First-principles data

Within r2SCAN meta-GGA, the Mn-Pt-Au-Zn compound MnPtAuZn in #99 is found to have a net magnetization of 0.00 Bohr magnetons per atom.
Within r2SCAN meta-GGA, CrFe2SnC (chromium iron tin carbide) in #12 is found to have a net magnetization of 0.00 Bohr magnetons per atom.
Within r2SCAN meta-GGA, Ba4YRe2O12 (barium yttrium rhenium oxide) in #166 is found to have a net magnetization of 0.05 Bohr magnetons per atom.
Mn2Pd4InSb (manganese palladium indium antimonide) in #166 was studied in r2SCAN meta-GGA, where its net magnetization equals 1.11 Bohr magnetons per atom.
K2SrNp2O7 (potassium strontium neptunium oxide) in #139 was studied in r2SCAN meta-GGA, where its net magnetization equals 0.00 Bohr magnetons per atom.
Br1 Cl3 Cr1 Rb2 in #41 was studied in r2SCAN+U+rVV10, where its net magnetization equals 0.57 Bohr magnetons per atom.
Within r2SCAN meta-GGA, the Ti-Cr-Ga compound Ti6CrGa2 in #189 is found to have a net magnetization of 0.00 Bohr magnetons per atom.
Within r2SCAN+U, CaCe3V4O16 in P-4m2 is found to have a net magnetization of 0.08 Bohr magnetons per atom.
the Mo-Cr-Co compound MoCrCo2 in #225 was studied in r2SCAN meta-GGA, where its net magnetization equals 1.49 Bohr magnetons per atom.
EuRe2O8 (europium rhenium oxide) in #164 was studied in r2SCAN+rVV10, where its net magnetization equals 0.64 Bohr magnetons per atom.
Ba2UPuS6 in P21/c was studied in r2SCAN+rVV10, where its net magnetization equals 0.60 Bohr magnetons per atom.
Within r2SCAN meta-GGA, Mg2Ga3CrS8 (magnesium gallium chromium sulfide) in #166 is found to have a net magnetization of 0.00 Bohr magnetons per atom.
Within r2SCAN+U, Li4Cr3Sn5O16 (lithium chromium tin oxide) in #8 is found to have a net magnetization of 0.00 Bohr magnetons per atom.
the Ce-Co-Al compound Ce2Co15Al2 in #166 was studied in r2SCAN meta-GGA, where its net magnetization equals 1.14 Bohr magnetons per atom.
Within r2SCAN+rVV10, CsGdS4 in P4/nbm is found to have a net magnetization of 0.00 Bohr magnetons per atom.
Within r2SCAN meta-GGA, Ca1 Ge1 N1 Ni2 in #63 is found to have a net magnetization of 0.14 Bohr magnetons per atom.
MoNi3Pt12 in P4/mmm was studied in r2SCAN meta-GGA, where its net magnetization equals 0.00 Bohr magnetons per atom.
Within r2SCAN+rVV10, KUS2 (potassium uranium sulfide) in #166 is found to have a net magnetization of 0.75 Bohr magnetons per atom.
Within r2SCAN meta-GGA, AcFeCoSi2 (actinium iron cobalt silicide) in #119 is found to have a net magnetization of 0.00 Bohr magnetons per atom.
Within r2SCAN+U+rVV10, KCu2TeCl8 in P-1 is found to have a net magnetization of 0.00 Bohr magnetons per atom.
Within r2SCAN+U, Y2CoO5 in Pnma is found to have a net magnetization of 0.38 Bohr magnetons per atom.
Within r2SCAN+rVV10, chromium ditelluride (CrTe2) in #186 is found to have a net magnetization of 0.85 Bohr magnetons per atom. Experiment gives CrTe2 (P-3m1) a saturation moment per atom of 0.5667 μB.
Within r2SCAN meta-GGA, the Ce-Pd-Zn compound CePd2Zn3 in #191 is found to have a net magnetization of 0.23 Bohr magnetons per atom.
Within r2SCAN meta-GGA, the Ta-V-Sn compound Ta2V3Sn in #194 is found to have a net magnetization of 0.00 Bohr magnetons per atom.
Within r2SCAN meta-GGA, the Y-Rh-Zn compound Y5Rh2Zn in #140 is found to have a net magnetization of 0.04 Bohr magnetons per atom.
Within r2SCAN meta-GGA, Sc6NiSb2 (scandium nickel antimonide) in #189 is found to have a net magnetization of 0.48 Bohr magnetons per atom.
Within r2SCAN meta-GGA, Rb5IrO6 (rubidium iridium oxide) in #12 is found to have a net magnetization of 0.17 Bohr magnetons per atom.
Within r2SCAN meta-GGA, the W-Fe-Ru compound WFeRu2 in #123 is found to have a net magnetization of 0.00 Bohr magnetons per atom.
Within r2SCAN meta-GGA, Ac5Ta2O12 in C2/m is found to have a net magnetization of 0.00 Bohr magnetons per atom.
the Ta-Fe-Rh-Zn compound TaFeRhZn in #216 was studied in r2SCAN meta-GGA, where its net magnetization equals 0.00 Bohr magnetons per atom.
manganese monogermanide (MnGe) in #198 was studied in r2SCAN meta-GGA, where its net magnetization equals 0.00 Bohr magnetons per atom. As measured, it has a saturation moment per atom of 1 μB (cubic B20 (FeSi type), ceramic, high-field magnetisation).
plutonium(III) oxysulfide (Pu2O2S) in #194 was studied in r2SCAN meta-GGA, where its net magnetization equals 1.00 Bohr magnetons per atom.